DFT results

GaInPAs (R3m), (11$\bar{2}$0) slab, film thickness 8.3 Å / HSE / calculated band gap: 1.86 eV
W$_5$HfN$_6$ (P$\bar{3}$1m), (10$\bar{1}$0) slab, film thickness 13.0 Å / r²SCAN / calculated band gap: 0.00 eV
MnC2O6 (P21/c, No. 14) / PBE+D3(BJ) / calculated band gap: 1.68 eV
Al$_3$Ga$_2$P$_2$As$_3$ (Cm), (010) slab, film thickness 4.0 Å / HSE06@PBE / calculated band gap: 2.62 eV
wurtzite InP (P63mc), (10-10) surface, 10.8 Å film / HSE06@PBE / calculated band gap: 1.63 eV [expt.: InP (P63mc): band gap = 1.42 eV (nanostructure, 300 K, photoluminescence)]
AlGaO$_3$ (R$\bar{3}$) / HSE06@PBE / calculated band gap: 5.47 eV [expt.: AlGaO3 (alloy, R-3c): band gap = 6.45 eV (film, XPS energy-loss onset)]
CoPd2Ni (R3m) / LDA / calculated band gap: 0.00 eV
rock salt lanthanum monoselenide, (110) slab, film thickness 12.8 Å / r²SCAN+D3(BJ) / calculated band gap: 0.00 eV [expt.: bulk LaSe (NaCl type, Fm-3m): band gap = 0 eV (a metal, no gap)]